compound & symmetry & system & functional & remark & result & experiment \\
\hline
zinc indium selenide ZnIn$_{2}$Se$_{4}$ & Pmm2, #25 & - & r²SCAN & - & atomic volume 28.0 A^3/atom & ZnIn2Se4 (I-4): volume 26.60 Å³/atom (diffraction) \\
10^18.5 cm⁻³ Ga-doped 4H-SiC from growth at 2200 °C and anion share 0.8 & - & - & VASP (PBEsol with hybrid band edges) & in holes, at the solubility limit & log10 doping limit (cm⁻³) 15.70 & - \\
Li-Ba-Ir compound Li$_{2}$BaIr$_{3}$ & P6/mmm, #191 & (10-10) slab & PBE & - & surface formation energy 1.00 J/m² & - \\
La1 P2 Pd1 Pt1 & #119 & - & r²SCAN & - & atomic volume 17.8 A^3/atom & - \\
Cs-Pd-Pb compound CsPd$_{2}$Pb$_{2}$ & I4/mmm, #139 & (001) slab & r²SCAN & - & surface formation energy 0.25 J/m² & - \\
Ge-containing Si(001) at +1% strain in equilibrium with a reservoir of I at Δμ = −0.3 eV & - & - & our DFT code (LDA) & - & specific surface energy 0.455 J/m²; mean surface stress ⟨f⟩ -0.0841 N/m; distance in Δμ to the closest phase boundary 0.87 eV; segregation energy E$_{seg}$ -0.0331 eV & - \\
CdTe with 10^20.7 silver dopant atoms per cubic centimetre, synthesized at 1000 °C with the anion share set to 1 & - & - & HSE (33% exact exchange) defect energies in mass action & - & common logarithm of the number of holes per cubic centimeter 19.65; log10 concentration at the solubility limit (at./cm³) 21.02; supersaturation of the dopant -0.0517 eV & - \\
Pb2(BF4)ClF2 & Cm & - & HSE06+D3 & - & calculated band-gap energy 5.00 eV & - \\
GaAs: the GaAs(110) surface with 1 O, 1 S and 2 H added, structure de0654 & - & - & our DFT code (PBEsol) & - & energy difference ΔE with respect to the starting configuration 0.01 eV & - \\
cristobalite-type PON & I2$_{1}$2$_{1}$2$_{1}$, #24 & (011) slab & r²SCAN & - & surface formation energy 1.27 J/m² & - \\
rhenium boride ReB$_{2}$ & P6$_{3}$/mmc, #194 & - & r²SCAN & - & atomic volume 8.9 A^3/atom & - \\
SnInPt$_{2}$La$_{2}$Ge$_{2}$ & Immm, #71 & (001) slab & RPBE & - & E$_{ad}$ of H using RPBE -0.10 eV; CH$_{3}$ adsorption energy (RPBE) 0.93 eV; ΔE(*H) − ΔE(*CH$_{3}$) (GGA-RPBE) -1.02 eV & - \\
YNi3Ru3P4 & P-6m2 & - & r²SCAN & - & calculated band-gap energy 0.00 eV & - \\
AlGaSeS$_{2}$ & R-3m, #166 & - & optB86b-vdW & - & formation energy from the elements -0.85 eV atom⁻¹ & - \\
Pd-Ag-Au compound Pd$_{2}$Ag$_{4}$Au$_{3}$ & C2/m, #12 & - & r2SCAN+rVV10 & - & atomic volume 16.4 A^3/atom & - \\
Au-In-Ga-Al compound Au$_{2}$In$_{4}$GaAl & Amm2, #38 & - & r²SCAN & - & formation energy from the elements -0.17 eV atom⁻¹ & - \\